With PBEsol, we obtain for MgSnSe$_2$ (#164) a formation energy of -0.78 eV atom⁻¹.
With BLYP, we obtain for ZrIr$_2$Zn (#123) a calculated energy band gap of 0.00 eV.
Calculations on Al5AsSb4 (R3m) (at 1.5 GPa) with PBEsol yield a lowest optical-branch frequency at the BZ center (negative for an imaginary mode) of 36.49 cm^-1.
Calculations on indium mononitride (#216) (+1.2% equibiaxial strain in (001)) with PBEsol yield an average volume per atom of 15.6 Å3/atom. As measured, unstrained InN (P63mc) has a volume of 15.39 Å³/atom (diffraction).
With LDA, we obtain for delafossite silver aluminium oxide (#166) (at 3 GPa) an average volume per atom of 10.5 Å3/atom. In the lab, AgAlO2 (P63/mmc) at ambient pressure shows a volume of 11.09 Å³/atom (diffraction).
Calculations on ordered Mg$_{0.5}$Cd$_{0.5}$SnSb$_2$ (#82) with r2SCAN yield a formation energy of -0.15 eV atom⁻¹.
With HSE06, we obtain for K$_3$Ag$_3$BiP (#160) (remark: doubtful: it includes the strain energy of another functional's geometry) a ΔE$_{mix}$ vs. R$\bar{3}$m K$_3$Ag$_3$Bi$_2$ and R$\bar{3}$m K$_3$Ag$_3$P$_2$ of 15.09 meV atom⁻¹.
Calculations on ordered Cd$_{0.8}$Mg$_{0.2}$Se$_{0.4}$Te$_{0.6}$ (#44) with HSE06 yield a calculated min. direct gap of 1.637 eV.